formula, symmetry, functional, result, experimental value
La2 Mn3 O9 Sr1, No. 164, r2SCAN, Curie temperature 424 K; mean-field ordering temperature 515 K; Weiss temperature θW 515 K; energy span of the magnon dispersion 110 meV; spin-wave exchange stiffness D 336 meV Å²; A_exch 8.5 pJ/m, -
Ag3 Br2 Cl6 Re1, No. 12, r2SCAN, Curie temperature 172 K; mean-field ordering temperature 227 K; Weiss temperature θW 227 K; spin-wave exchange stiffness D 512 meV Å²; A_exch 1.4 pJ/m, -
EuRu2As2, I4/mmm, r2SCAN+U, Curie temperature 22 K; mean-field ordering temperature 24 K; Weiss temperature θW 24 K; energy span of the magnon dispersion 2.3 meV; spin-wave exchange stiffness D 16 meV Å²; A_exch 0.48 pJ/m, "Curie temperature = 17.3 K (for Eu, of the Eu moments, by magnetisation measurements)"
Bi1 In1 O6 Ru1, No. 163, r2SCAN, Curie temperature 85 K; mean-field ordering temperature 106 K; Weiss temperature θW 106 K, -